At the LDA level, NbWSe3Te (P3m1) (remark: doubtful: it includes the strain energy of another functional's geometry) shows an E_f of -0.57 eV atom⁻¹.
At the LDA level, Bi3 Sb1 Se6 (#160) shows a stiffness matrix element C44 of 35.19 GPa and a Voigt-Reuss-Hill Poisson ratio ν_VRH of 0.245.
At the MACE-MPA-0 (machine-learned potential) level, Bi1 La2 O6 Sc1 (#225) shows a min. optical phonon freq. at Γ (imag. as negative) of -288.0 1/cm.
According to r2SCAN, AlIn3Sb2As2 (Pm) (remark: doubtful: it includes the strain energy of another functional's geometry) has an E_f of -0.32 eV atom⁻¹.
At the r2SCAN+D3(BJ) level, S1 Se5 Sn2 Ti1 (#156) (uniaxial [11-20] strain of +3%, laterally clamped) shows a computed bandgap energy of 0.35 eV.
According to PBE+D4, ordered In0.5Ga0.5N (#115) (uniaxial [110] strain of +3%, laterally clamped) (remark: doubtful: the gap is so narrow that the bands may be crossed or inverted) has a computed minimum vertical band gap of 0.136 eV. When In0.5Ga0.5N (alloy, wurtzite, P63mc) is measured, the band gap is 1.75 eV (film, 295 K, optical absorption).
According to rev-vdW-DF2, H6 Ni1 Si1 (#123) has a ρ_calc of 2.279 g/cm^3, a ⟨dNN⟩ of 1.608 angstrom, a lattice parameter a of 3.253 angstrom, a c of 6.393 angstrom and an average first-shell bond length around the H site of 1.618 angstrom.
According to r2SCAN, ordered Zn0.5Hg0.5Te (#156) has a bulk modulus of 43 GPa.
At the PBEsol level, Al1 C4 Si1 Ti6 (#187) (remark: doubtful: the average over energy may be far from the value at the Fermi level itself, and can even change the other way) shows an electronic density of states near the Fermi level (within about 0.4 eV) of 0.312 states/eV per atom.
At the r2SCAN level, Pb1 S1 Sn1 Te1 (#25) ((001) in-plane biaxial strain of -3%) shows an average volume per atom of 30.4 Å³ per atom.
According to PBE, Al1 N1 Ti3 (#221) has an average volume per atom of 14.1 Å³ per atom.
According to PBEsol, Ba1 Cd2 P2 (#164) ((11-20) in-plane biaxial strain of -0.5%) has a hole effective mass mh* harmonically averaged over directions of 0.144 m0.
At the PBEsol level, C1 Ge1 Si2 (#25) shows an electronic density of states near the Fermi level (within about 0.2 eV) of 0.153 states/eV per atom and a ⟨vF⟩ of 5.010 10⁵ m/s.
According to HSE06@PBE, Hg1 Pb1 S2 (#160) (at p = 6 GPa) has a computed minimum vertical band gap of 1.772 eV.
At the PBEsol0 level, InS (P63/mmc) shows a computed bandgap energy of 2.12 eV. Measurements on InS (orthorhombic, Pnnm) find a band gap of 1.9 eV.
According to PBEsol, O1 P1 Ta1 (#14) has a ρ_calc of 9.029 g/cm^3, a ⟨dNN⟩ of 2.178 angstrom, a lattice parameter a of 6.003 angstrom, a cell length b of 5.630 angstrom, a c of 5.024 angstrom and a cell angle beta (conventional cell) of 99.12 °.
At the PBEsol level, ordered ZnSe0.875Te0.125 (#160) ([0001] axis strained uniaxially by -1.5%) shows a computed minimum vertical band gap of 0.468 eV.
At the PBE level, Ge1 O6 Si2 (#5) ((001) in-plane biaxial strain of +2.4%) shows an electron band mass of 0.55 m0.
According to PBEsol, ordered Sn0.2Si0.8C (#156) ((0001) in-plane biaxial strain of +1.5%) has an average volume per atom of 11.7 Å³ per atom.
At the PET-OMAD-S (machine-learned potential) level, InAlAsSb (R3m) (-0.5% uniaxial strain along [0001]) shows a min. optical phonon freq. at Γ (imag. as negative) of 42.87 1/cm.
At the PBEsol+D3(BJ) level, Cd2 Mg6 S7 Se1 (#8) shows an average volume per atom of 23.2 Å³ per atom.
According to BLYP, In1 Ni2 Zr2 (#127) has a computed bandgap energy of 0.00 eV.
According to r2SCAN, In2 Mg2 O5 (#194) ((11-20) in-plane biaxial strain of -1%) has a lattice parameter a of 3.431 angstrom, a c of 22.42 angstrom, a ρ_calc of 5.151 g/cm^3, a ⟨dNN⟩ of 2.008 angstrom, a shortest In–neighbor distance in the first coordination shell of 1.990 angstrom and a first-shell In bond distance (max.) of 2.250 angstrom.
At the PET-OMAD-S (machine-learned potential) level, ordered ZrGa1.5Al1.5 (#119) (remark: without LO-TO splitting) shows a highest Γ-point phonon frequency of 322 1/cm.
At the LDA level, Al1 N3 Sc1 Y1 (#156) shows an E_f of -1.86 eV atom⁻¹.
According to PBEsol, Ge1 O8 Si1 Zn4 (#82) (remark: doubtful) has a hole effective mass mh* harmonically averaged over directions of 3.008 m0.
According to PBE, H2 Mg1 Ni1 (#123) has an average volume per atom of 8.8 Å³ per atom.
According to PBE+D3(BJ), ordered GaTe0.25Se0.75 (#156) has a lattice parameter a of 3.860 angstrom, a c of 16.04 angstrom, a ρ_calc of 5.163 g/cm^3, a ⟨dNN⟩ of 2.492 angstrom, a shortest Se–neighbor distance in the first coordination shell of 2.504 angstrom and a first-shell Se bond distance (max.) of 2.508 angstrom.
At the MACE-MPA-0 (machine-learned potential) level, cubic perovskite yttrium monoaluminate shows a Voigt–Reuss–Hill shear modulus of 128.1 GPa, an E_Hill of 314.0 GPa, a stiffness matrix element C11 of 346.3 GPa, a stiffness matrix element C12 of 113.6 GPa, a stiffness matrix element C44 of 136.5 GPa and a Voigt-Reuss-Hill Poisson ratio ν_VRH of 0.226.
At the PET-OMat-S (machine-learned potential) level, La2 O6 Sc1 Ti1 (#123) shows an average volume per atom of 13.0 Å³ per atom.
At the AM05 level, Al2B2N3P (Pmm2) shows a hole effective mass mh* harmonically averaged over directions of 1.191 m0.
According to SevenNet-0 (machine-learned potential), C1 N2 Sr6 Te1 (#123) (remark: without LO-TO splitting) has a highest Γ-point phonon frequency of 404 1/cm.